MACE-MPA-0 (machine-learned potential) predicts that B2 HfRu [Pm-3m] has a volume per atom of 17.1 A^3/atom. As measured, HfRu (Pm-3m) has a volume of 16.77 Å³/atom (diffraction). GGA-PBE gives TiWAl2Co2 [Imm2] a formation energy per atom of -0.31 eV per atom. vdW-DF-cx predicts that Ge2Ga2O5 [P-3m1] (remark: doubtful: it includes the strain energy of another functional's geometry) has a formation energy per atom of -1.33 eV per atom. GGA-PBE predicts that MnFeTi4O8 [F-43m] (biaxial ε∥ = +1%, (001) plane) has an average DOS within approximately ±0.4 eV of the Fermi level of 0.596 states/eV per atom, a spin polarization near EF of -53.82 % and a max. atomic spin moment ms of 4.242 Bohr magnetons. GGA-PBEsol gives Pt7PdGeSi7 [Pm] a formation energy per atom of -0.70 eV per atom. GGA-PBEsol predicts that vacancy-ordered double perovskite Cs2TiCl6 (at p = 3 GPa) (remark: without LO-TO splitting) has a highest phonon wavenumber at q = 0 (without LO–TO splitting) of 338 cm^-1. r2SCAN+rVV10 gives RuO4 [C2/c] (at 6 GPa) a theoretical bandgap of 2.28 eV. r2SCAN+D3(BJ) predicts that MoTe4Br [P-1] (at 2 GPa) has a length of lattice vector a of 6.778 Å, a unit cell dimension b of 7.627 Å, a c lattice constant of 7.642 Å, a volumetric mass density of 6.702 g/cm3, a mean distance to the closest neighbouring atom of 2.747 Å and a minimum first-shell coordination distance d_min of Br of 2.933 Å. MACE-MPA-0 (machine-learned potential) gives BaCo2CN [Fmmm] (biaxial ε∥ = -3%, (001) plane) a volume per atom of 16.5 A^3/atom. TPSS predicts that TaNb4N5 [Amm2] has an average DOS within approximately ±0.2 eV of the Fermi level of 0.093 states/eV per atom. LDA gives wurtzite SiGe (remark: without LO-TO splitting) a highest phonon wavenumber at q = 0 (without LO–TO splitting) of 413 cm^-1. In the lab, Si0.5Ge0.5 (diamond-type random alloy, Fd-3m) shows a highest zone-centre phonon of 490 cm⁻¹ (film, 300 K, Raman scattering). GGA-PBE gives Nb3WO8 [P2/m] (uniaxially strained by -3% along [010], zero transverse strain) (remark: doubtful) a strain energy of 12.55 meV per atom. PET-OMat-S (machine-learned potential) gives Ti2Mo3Co3 [Amm2] a formation energy per atom of 0.09 eV per atom. GGA-PBE gives CdZnSSe [Pmm2] (uniaxial strain ∥ [001]: -0.8%) a theoretical bandgap of 0.90 eV. As measured, Cd0.5Zn0.5S0.5Se0.5 (wurtzite, P63mc) has a band gap of 2.43 eV (film, 300 K, optical transmission). r²SCAN predicts that Sn3ZrPtS7 [I4mm] (on the lattice of Pb3ZrPtS7) (remark: doubtful) has an average DOS within approximately ±0.4 eV of the Fermi level of 0.234 states/eV per atom. GGA-PBEsol gives Sn3Ge3Si2 [P3m1] a length of lattice vector a of 4.189 Å, a c lattice constant of 13.80 Å, a volumetric mass density of 4.990 g/cm3, a mean distance to the closest neighbouring atom of 2.530 Å, a minimum first-shell coordination distance d_min of Si of 2.373 Å and a distance from silicon to the furthest atom in its first coordination sphere of 2.580 Å.